{"compound": "enstatite (MgSiO₃)", "system": "applied [010]–[001] shear of +3%", "observed": "unstrained MgSiO3 (enstatite, Pbca): band gap 8.8 eV (300 K, normal-incidence specular reflectance)", "method": "DFT-HSE06", "calculated smallest valence-to-conduction band gap at the same k-point [eV]": 6.680}
{"compound": "Cd3HgZn3S7", "space_group": "R3m", "method": "DFT-PBEsol", "calculated smallest valence-to-conduction band gap at the same k-point [eV]": 0.630}
{"compound": "ZnTe", "space_group": "F-43m", "system": "+2.25% shear strain between [110] and [001]", "observed": "unstrained ZnTe (F-43m): band gap 2.26 eV", "method": "SG4", "calculated smallest valence-to-conduction band gap at the same k-point [eV]": 1.218}
{"compound": "MgTe", "space_group": "P4₂/mnm", "system": "+1% uniaxial deformation along [100], cell otherwise fixed", "observed": "unstrained MgTe (F-43m): band gap 3.5 eV (quoted in the Experimental column of Table 1)", "method": "DFT-r2SCAN", "calculated smallest valence-to-conduction band gap at the same k-point [eV]": 3.048}
{"compound": "InGaMgO₄", "space_group": "R3m", "method": "r2SCANh", "calculated smallest valence-to-conduction band gap at the same k-point [eV]": 3.666}
{"compound": "Sc₂BiSbO₈", "space_group": "Cmmm", "method": "mTASK", "calculated smallest valence-to-conduction band gap at the same k-point [eV]": 1.688}
{"compound": "In₄AlP₄Sb", "space_group": "Imm2", "method": "HSEsol", "calculated smallest valence-to-conduction band gap at the same k-point [eV]": 0.922, "median energy of optical transitions [eV]": 4.519}
{"compound": "Ba₄Zr₃Se₁₀", "space_group": "I4/mmm", "system": "lattice parameters set to Ba₄Zr₃S₁₀ values", "method": "DFT-HSE06", "calculated smallest valence-to-conduction band gap at the same k-point [eV]": 0.574}